Q: What does PET-OMat-S (machine-learned potential) give for tetragonal La₃LuIn₄ in P4/mmm (remark: without LO-TO splitting)?
A: The highest optical phonon frequency at Γ is 116 cm⁻¹.

Q: What does PBEsol give for cubic NaNbO₃ (sodium niobate) in Pm-3m (under 4 GPa) (remark: without LO-TO splitting)?
A: The highest optical phonon frequency at Γ is 565 cm⁻¹.

Q: What does PET-OMAD-S (machine-learned potential) give for cubic TiMo₁₅ in Pm-3m (remark: without LO-TO splitting)?
A: The highest optical phonon frequency at Γ is 279 cm⁻¹.

Q: What does PET-OMat-S (machine-learned potential) give for monoclinic ordered Cd₀.₆Hg₀.₄Se₀.₆Te₀.₂S₀.₂ in Cm (remark: without LO-TO splitting)?
A: The highest optical phonon frequency at Γ is 247 cm⁻¹.

Task: estimate the EAM (force field) result for orthorhombic Ni₅Cu₃ in Cmmm (remark: without LO-TO splitting).
Answer: highest optical phonon frequency at Γ 307 cm⁻¹

Q: What does EAM (force field) give for monoclinic Fe₂Ni₃Pd₄ in C2/m (remark: without LO-TO splitting)?
A: The highest optical phonon frequency at Γ is 243 cm⁻¹.

Task: estimate the MACE-MPA-0 (machine-learned potential) result for orthorhombic LaAuO₂ in Pnnm (remark: without LO-TO splitting).
Answer: highest optical phonon frequency at Γ 535 cm⁻¹

Q: What does SevenNet-l3i5 (machine-learned potential) give for hexagonal RbKHgSb in P-6m2 (remark: without LO-TO splitting)?
A: The highest optical phonon frequency at Γ is 109 cm⁻¹.

Task: estimate the r2SCAN result for tetragonal Cs₂CAs₂ in I4/mmm (remark: without LO-TO splitting).
Answer: highest optical phonon frequency at Γ 1111 cm⁻¹

Q: What does PBEsol give for tetragonal ZrMnNi₆ in P4/mmm (remark: without LO-TO splitting)?
A: The highest optical phonon frequency at Γ is 276 cm⁻¹.

Task: estimate the PET-OMat-S (machine-learned potential) result for rhombohedral Pb₃Cd₂S₄Se in R3m (remark: without LO-TO splitting).
Answer: highest optical phonon frequency at Γ 238 cm⁻¹

Task: estimate the PBEsol result for rhombohedral Cs₃TaSeTe₃ in R3m (remark: without LO-TO splitting).
Answer: highest optical phonon frequency at Γ 282 cm⁻¹

Q: What does MACE-MPA-0 (machine-learned potential) give for Ag3NO4 in P-43m (remark: without LO-TO splitting)?
A: The highest optical phonon frequency at Γ is 722 cm⁻¹.

When Lu2C3N6 (R-3c) is measured, the highest zone-centre phonon is 2080 cm⁻¹ (infrared).
Q: What does PET-MAD-S 1.6 (machine-learned potential) give for monoclinic Lu₂C₃N₆ in C2/m (remark: without LO-TO splitting)?
A: The highest optical phonon frequency at Γ is 2055 cm⁻¹.

Task: estimate the PBEsol+D3(BJ) result for tetragonal NaGaGeO₄ in I-4 (remark: doubtful: it relaxed to a cell whose proportions differ from the given one's by over 8%; without LO-TO splitting).
Answer: highest optical phonon frequency at Γ 771 cm⁻¹

Q: What does PBEsol give for Cs2Ca2PAs in P4mm (remark: without LO-TO splitting)?
A: The highest optical phonon frequency at Γ is 235 cm⁻¹.